In the lab, Na (Im-3m) shows a bulk modulus of 6.3 GPa (bcc).
Task: estimate the r²SCAN+rVV10 result for bcc sodium.
Answer: bulk modulus B0 8 GPa

As measured, Ge3N4 (Fd-3m) has a bulk modulus of 254 GPa (room-temperature compression curve).
Q: What does GGA-PBEsol give for spinel germanium nitride?
A: The bulk modulus B0 is 234 GPa.